Calculated properties

DFT (PBEsol) run on Li2GeO3 (Cmc21), (001) plane strained biaxially by -1.6% finished: mean atomic volume = 10.4 Å³/atom; vs experimental value: unstrained Li2GeO3 (Cmc21): volume 10.66 Å³/atom (diffraction)
DFT (PBE) run on B2 NiAl, under uniaxial strain of +2% in the [110] direction finished: mean atomic volume = 12.2 Å³/atom; vs experimental value: unstrained NiAl (Pm-3m): volume 11.96 Å³/atom (diffraction)
DFT (PBE) run on ErNi4As12 (Im-3) finished: mean atomic volume = 18.0 Å³/atom
DFT (PBEsol) run on δ-Ni2Al3 (P-3m1) finished: mean atomic volume = 13.5 Å³/atom
WC run on ordered Hf0.4Ti0.6N (C2/m), (001) plane strained biaxially by -0.8% finished: mean atomic volume = 10.2 Å³/atom
GFN1-xTB (tight binding) run on wurtzite GaAs, (0001) plane strained biaxially by -1.2% finished: mean atomic volume = 23.6 Å³/atom; vs experimental value: unstrained GaAs (F-43m): volume 22.59 Å³/atom (diffraction)
DFT (PBEsol) run on MnFeCo3Ni3 (P-4m2) finished: mean atomic volume = 10.6 Å³/atom
DFT (PBEsol) run on BeNi (Pm-3m), (001) plane strained biaxially by -1.6% finished: mean atomic volume = 8.6 Å³/atom